First-principles data

| Compound | Space group | Functional | Average volume per atom [Å³/atom] | measured |
|---|---|---|---|---|
| LiLuSe2 | P2/m | HSE06 | 22.2 | - |
| Li4GeO3(O2) | P21 | r²SCAN | 10.2 | - |
| CaThSe3 | R-3 | rev-vdW-DF2 | 31.0 | - |
| matlockite-type BaBrF | P4/nmm | PBE0 | 25.6 | volume = 25.20 Å³/atom (diffraction) |
| Gd8Mg5Ni4 | P2/m | r²SCAN | 25.3 | - |
| KNiFeF6 | P42/mmc | PBE | 14.1 | - |
| InCl3 | C2/m | PBE | 32.2 | - |
| TlSe-type KInS2 | - | r²SCAN | 25.6 | KInS2 (C2/c): volume = 27.91 Å³/atom (diffraction) |
| Sn2OI2 | Ibam | r2SCAN+rVV10 | 32.2 | - |
| Na3ScO3 | P63/mcm | r²SCAN | 14.5 | - |
| PaTi2 | R-3m | optB86b-vdW | 19.9 | - |
| BaCrSi2O6 | I4/mmm | r2SCAN+U | 14.2 | - |
| RbAu3Se2 | P-3m1 | PBE | 32.2 | volume = 28.17 Å³/atom (diffraction) |
| Ba2MgWN4 | I-4 | HSE06 | 17.5 | - |
| VCoAs | F-43m | r²SCAN | 13.9 | - |
| Co5Ru13H2 | P3m1 | PBEsol | 11.5 | - |